Calculated properties

compound	space group	case	method	remark	result	observed
gallium(III) antimonide (GaSb)	-	film, in (101̄0) orientation,, t ≈ 8 Å, outermost Sb atoms replaced with As	PBEsol	-	conduction band minimum below the vacuum level 4.45 eV	-
HfZr₂S₆ (112̄0) surface	P3̄m1	4.7 Å thick film	PBE	-	conduction band minimum below the vacuum level 4.81 eV	-
HfSSe	P3m1	sheet, 5 layers	PBE+D3(BJ)	-	average nearest-neighbor distance ⟨dNN⟩ 2.580 Å; thickness between the outermost atoms 26.76 Å; average interlayer spacing 5.930 Å	-
NbWTe₄	Cm	two-dimensional structure, 4-layer slab	PBE+D3(BJ)	-	average DOS within approximately ±0.2 eV of the Fermi level 0.527 states/eV per atom	-
Ru2NiCu	R-3m	-	PET-OMat-S (machine-learned potential)	-	enthalpy of formation 0.23 eV atom⁻¹	-
SrCu₂O₂	I4₁/amd	N-on-O substitution (N_O), 25% N doping	TPSS	-	net magnetic moment of the simulation cell (spin only) 1 μB; maximum site-projected spin moment 0.271 μB	-
Ni4Al3Sn	Im-3m	neutral Sn vacancy, 32-atom cell, from the pure elements	r2SCAN	doubtful	E_form 1.27 eV	-
elemental tin (Sn)	I4/mmm	-	GFN1-xTB (tight binding)	-	stiffness matrix element C44 16.43 GPa	-
Bi₂Te₂Se	R3̄m	two-dimensional structure, 1 layer thick	PBE+D3(BJ)	-	conduction band minimum below the vacuum level 4.46 eV	-
ordered SnSi₁.₅Ge₀.₅C₂	Cm	As-on-C substitution (As_C) (next to 4 Sn), 1 in every 12 substituted	optB88-vdW	-	average DOS within approximately ±0.4 eV of the Fermi level 0.166 states/eV per atom	-
Ba4MgZnAs4	I222	Cs substituting for Ba, 25% Cs	SCAN	-	calculated largest energy gap near the Fermi level 1.313 eV; calculated energy gap between occupied and unoccupied states 0.000 eV	-
BiSbSe₃	R3m	two-dimensional structure, 2-layer slab	PBE+D3	-	calculated lowest direct band-gap energy E_dir 0.429 eV	-
hcp palladium (0001) surface	P6₃/mmc	4.6 Å thick film	optB86b-vdW	-	surface energy per unit area 1.65 J m-2	Pd (fcc, Fm-3m): mean surface energy 2.1 J/m²
14H-CdI2	P3m1	-	PBE+D3(BJ)	-	volume 35.4 Å³ per atom	volume 35.47 Å³/atom (diffraction)
CoFe	P-6m2	(11-20) surface, 7.3 Å film	PBE	doubtful: it includes the strain energy of another functional's geometry	surface energy per unit area 2.59 J m-2	-
Hf2SSe2Te	P3m1	-	r²SCAN+D3(BJ)-ATM	doubtful	average DOS within approximately ±0.4 eV of the Fermi level 0.115 states/eV per atom	-